Computed values

[HSE06] indium aluminum antimonide (In3AlSb4) in Pmm2, no. 25: calculated E_gap = 0.70 eV
[MN15] Sr3STe2 in I4/mmm: calculated E_gap = 3.58 eV
[HSE06] intermetallic Ca3Ag2Ga in P4/mmm, no. 123: calculated E_gap = 0.00 eV
[rVV10] α-tin monoxide, under uniaxial strain of -3% in the [110] direction, other dimensions fixed (remark: doubtful: so small a gap may close between the k-points): calculated E_gap = 0.08 eV [expt.: unstrained SnO (P4/nmm): band gap = 0.7 eV]
[HSE06] cesium rubidium lithium bromide (CsRbLi3Br5) in Cm, no. 8: calculated E_gap = 5.55 eV
[DSH] 2H-aluminum phosphide, +2% (0001) biaxial strain, out-of-plane dimension fixed: calculated E_gap = 2.77 eV [expt.: unstrained AlP (F-43m): band gap = 2.45 eV (300 K, indirect absorption edge)]
[r2SCAN] silver aluminum fluoride (AgAlF6) in R-3, no. 148 (remark: doubtful: a missing or small moment may come from starting with too little spin, or none): calculated E_gap = 0.00 eV
[AM05] SnGe3Si6 in R3m, no. 160, +2.4% (0001) biaxial strain: calculated E_gap = 0.00 eV
[HSE06] intermetallic BaLaPt2Bi2 in P-3m1, no. 164, using the BaLaNi2Bi2 cell parameters: calculated E_gap = 0.00 eV
[LDA] B2PN in I-42d, no. 122: calculated E_gap = 2.25 eV
[HSE06] scandium gallium nitride (Sc2GaN3) in I4/mmm, no. 139, -1% (001) biaxial strain: calculated E_gap = 1.49 eV
[DD-RSH-CAM] cesium sodium lanthanum iodide (CsNa2LaI6) in R3, no. 146: calculated E_gap = 5.75 eV
[LDA] lithium silver iodide (Li4AgI5) in R3m, no. 160: calculated E_gap = 2.40 eV
[AM05] zinc-blende cadmium sulfide in F-43m, no. 216, +2% strain applied along the [001] axis: calculated E_gap = 1.04 eV [expt.: unstrained CdS (cubic, F-43m): band gap = 2.5 eV (298 K)]
[HSE12] HfSe in P-6m2: calculated E_gap = 0.00 eV
[PBEsol] ZnTe in P3m1: calculated E_gap = 1.24 eV [expt.: ZnTe (F-43m): band gap = 2.26 eV (bulk)]
[DD-RSH-CAM] cesium barium tantalum oxide (CsBa2TaO5) in Immm, no. 71, using the RbBa2TaO5 cell parameters: calculated E_gap = 5.87 eV
[SCAN] intermetallic TaVMoIr in F-43m, no. 216: calculated E_gap = 0.00 eV
[HSE06+D3(BJ)] CoAsO4 in C2/m, no. 12, at 2 GPa: calculated E_gap = 4.27 eV
[HSE06] Zn5SSe2Te2 in R3m, no. 160: calculated E_gap = 0.00 eV
[r2SCAN] InGa2AlO6 in R-3, +0.75% biaxial strain in the (0001) plane: calculated E_gap = 3.20 eV
[HSE06] intermetallic AgLaSn in P4/nmm, no. 129: calculated E_gap = 0.00 eV
[HSE06] Ga2Al2N3P in Cm, no. 8: calculated E_gap = 1.02 eV
[HISS] TaIr in P4/mmm: calculated E_gap = 0.00 eV